Computed values

At the r²SCAN level, Ba$_{2}$Br$_{3}$IO$_{8}$ in #5 shows a m$_{h}$* (harmonic average over directions) of 1.731 mₑ and a highest Γ-point phonon frequency of the simulation cell of 743.2 cm^-1. At the GGA-PBEsol level, AsLuNbO$_{8}$Y in #119 shows a lowest zone-center optical phonon frequency (negative if imaginary) of 76.26 cm^-1, an orientationally averaged electronic relative permittivity ε$_{r}$,∞ of 3.920, a long-wavelength refractive index n$_{∞}$ averaged over polarisation directions of 1.980 and a birefringence n$_{∥}$ − n$_{⊥}$ relative to the optic axis of 0.183. According to PET-OMat-S (machine-learned potential), SrMg$_{2}$PtIn intermetallic in #107 (remark: without LO-TO splitting) has a highest Γ-point phonon frequency of 251 cm^-1. At the LAK level, the lithium zinc fluoride Li$_{2}$ZnF$_{4}$ in #139 (remark: doubtful: it includes the strain energy of another functional's geometry) shows an E$_{form}$ of -2.83 eV/atom. At the GGA-PBEsol level, the lead cadmium sulfide Pb$_{4}$CdS$_{5}$ in #166 shows a m$_{h}$* (harmonic average over directions) of 0.222 mₑ, a polycrystalline shear modulus in the Voigt-Reuss-Hill approximation of 27.02 GPa, a polycrystalline Young's modulus (Hill) of 71.11 GPa, an elastic tensor component C$_{11}$ of 95.35 GPa and an elastic tensor component C$_{12}$ of 47.62 GPa. According to GGA-PBEsol, BiCs$_{2}$K$_{2}$PZn in #160 has a m$_{h}$* (harmonic average over directions) of 1.348 mₑ, a polycrystalline shear modulus in the Voigt-Reuss-Hill approximation of 6.13 GPa, a polycrystalline Young's modulus (Hill) of 15.81 GPa, a highest Γ-point phonon frequency of the simulation cell of 385.5 cm^-1, a Cs$_{2}$K$_{2}$ZnP$_{2}$–Cs$_{2}$K$_{2}$ZnBi$_{2}$ mixing energy (R$\bar{3}$m endmembers as reference) of 11.24 meV per atom and a ν$_{H}$ of 0.289. According to r²SCAN, AuGe$_{4}$Ni$_{4}$PdRh$_{2}$ in #107 (biaxially strained by +0.8% in the (001) plane) has a density of states N(E) averaged over approximately E$_{F}$ ± 0.4 eV of 0.313 states/eV per atom, an elastic strain energy of 1.401 meV per atom and an average of the two in-plane principal stresses (tension taken as positive) of 2.001 GPa. At the r2SCAN-L level, Nb$_{2}$MoNi intermetallic in #123 shows a density of states N(E) averaged over approximately E$_{F}$ ± 0.2 eV of 1.012 states/eV per atom and an average electron speed at the Fermi level of 3.058 10⁵ m/s. At the GGA-PBEsol level, Al$_{3}$As$_{2}$GaSb$_{2}$ in #5 (remark: doubtful) shows an orientationally averaged electronic relative permittivity ε$_{r}$,∞ of 12.08 and a long-wavelength refractive index n$_{∞}$ averaged over polarisation directions of 3.476. At the LDA level, Bi3FeO in Pm-3m (remark: not the ground state; doubtful) shows a spin polarisation near the Fermi level of -59.83 %. At the r²SCAN level, RuAl$_{2}$ intermetallic in #139 shows an a of 3.122 Å, a unit-cell parameter c of 8.434 Å, a ρ$_{calc}$ of 6.262 g/cm^3, an average nearest-neighbor distance of 2.584 Å and a smallest separation between any ruthenium atom and another atom of 2.584 Å. As measured, RuAl2 (Fddd) has a density of 6.206 g/cm³ (X-ray). According to HSE06, SrHfO3 in R-3c has a theoretical lowest direct band-gap energy E$_{dir}$ of 5.803 eV. As measured, SrHfO3 (Pnma) has a band gap of 6.1 eV (film, spectroscopic ellipsometry). According to PET-OMat-S (machine-learned potential), La5YAu4Hg2 in I4mm has a lowest zone-center optical phonon frequency (negative if imaginary) of 20.66 cm^-1. At the r²SCAN level, IrRh$_{2}$Pt intermetallic in #119 shows an E$_{form}$ of 0.00 eV/atom. At the MN15 level, GaAlPSb in P-4m2 (at 3 GPa) shows a theoretical band gap of 2.23 eV. According to r²SCAN, the sodium iridium fluoride NaIrF$_{6}$ in #148 (uniaxially strained by +1.5% along [1$\bar{1}$00]) (remark: doubtful: the cells may be in different spin or electronic states, so their differences needn't come from the stated change) has a highest spin magnetic moment among all atomic sites of 1.065 Bohr magnetons and an elastic strain energy of -10.73 meV per atom. At the PBE0 level, Br$_{2}$CdCl$_{2}$Li$_{2}$ in #65 shows a theoretical lowest direct band-gap energy E$_{dir}$ of 5.185 eV. At the HSE06 level, HfTa$_{2}$Ru$_{3}$ intermetallic in #123 shows a theoretical band gap of 0.00 eV. At the PET-OMAD-S (machine-learned potential) level, the barium copper arsenide BaCu$_{4}$As$_{2}$ in #65 (P = 5 GPa) (remark: without LO-TO splitting) shows a highest Γ-point phonon frequency of 274 cm^-1. At the r²SCAN level, Ti$_{3}$TaIn$_{2}$ intermetallic in #123 (remark: without LO-TO splitting) shows a highest Γ-point phonon frequency of 250 cm^-1. At the MS1 level, Rh$_{2}$Pt intermetallic in #71 shows a theoretical band gap of 0.00 eV. At the r²SCAN level, AsRhSe in #198 (P = 10 GPa) shows an atomic volume of 16.7 Å³/atom. According to LDA+SOC, Heusler Co$_{2}$GaMn (uniaxially strained by -0.8% along [110]) has a net magnetic moment μ of 1.01 μB/atom. In the lab, unstrained Co2GaMn (L21, Fm-3m) shows a saturation moment per atom of 1.01 μB (spontaneous magnetisation at 4.2 or 5 K). According to HSE12s, BaBi$_{2}$O$_{2}$SrTe$_{3}$ in #8 has a theoretical lowest direct band-gap energy E$_{dir}$ of 1.669 eV.